[PET-OMat-S+D3(BJ) (machine-learned potential)] ordered CdS0.25Se0.25Te0.5 (P-42m): V/N = 30.7 Å³/atom
[PBE] ordered GaP0.2As0.8 (R3m): ΔE_f = -0.36 eV atom⁻¹
[RPBE] ordered HfNCl0.5Br0.5, two-dimensional crystal (remark: doubtful): ionization potential = 6.61 eV
[PBE] Mn6Ga5Si2 (P-62m): total magnetic moment per atom = 1.11 μ_B/atom
[HSEsol] Cu3PSe4 (Pmn21), -0.5% biaxial strain parallel to (100): computed lowest direct band-gap energy E_dir = 1.090 eV [lab value: Cu3PSe4 (Pmn21): optical gap 1.4 eV (at room temperature, by diffuse reflectance, on a powder)]
[LDA] Ge2Ga2Te5 (P-3m1), +1.6% biaxial strain parallel to (0001): computed electronic band gap = 0.00 eV
[PBEsol] Hf2NbTi3C6 (C2/m), -3.6% biaxial strain in the (001) plane: DOS near E_F (about ±0.4 eV) = 0.212 states/eV per atom
[r2SCAN+D3(BJ)-ATM] LaBiAl2O6 (R32), +1% biaxial strain parallel to (0001): computed lowest direct band-gap energy E_dir = 3.251 eV
[PBE] Li2F (P-3m1), ε_[11-20] = +0.8%, uniaxial: computed electronic band gap = 0.00 eV
[LAK] GeSSe (P3m1), at the lattice parameters of SnSSe: computed lowest direct band-gap energy E_dir = 0.630 eV
[LAK] ordered Sn0.5Ge0.5 (Fmmm), +4.5% biaxial strain parallel to (001): DOS near E_F (about ±0.2 eV) = 0.441 states/eV per atom, Fermi-surface average of v_F = 8.225 10⁵ m/s, ΔE vs. the undeformed cell = 31.43 meV/atom, average in-plane normal stress (+ tensile, − compressive) = 4.044 GPa
[SevenNet-l3i5 (machine-learned potential)] tetragonal La2CoO4 (I4/mmm) (remark: without LO-TO splitting): maximum zone-center phonon frequency (no LO-TO splitting) = 577 1/cm
[MEAM (force field)] MnFe2 (Fmmm) (remark: without LO-TO splitting): maximum zone-center phonon frequency (no LO-TO splitting) = 247 1/cm
[PBE] wurtzite ZnO (P63mc), at 8 GPa: computed lowest direct band-gap energy E_dir = 0.889 eV [lab value: ZnO (P63mc) at ambient pressure: band gap 3.37 eV (300 K)]
[PBE] TlInSSe (P4/mmm), +1.2% biaxial strain parallel to (100): V/N = 25.8 Å³/atom
[PET-OMAD-S (machine-learned potential)] Zn3InScO6 (R3m), ε_[11-20] = +2%, uniaxial: V/N = 12.5 Å³/atom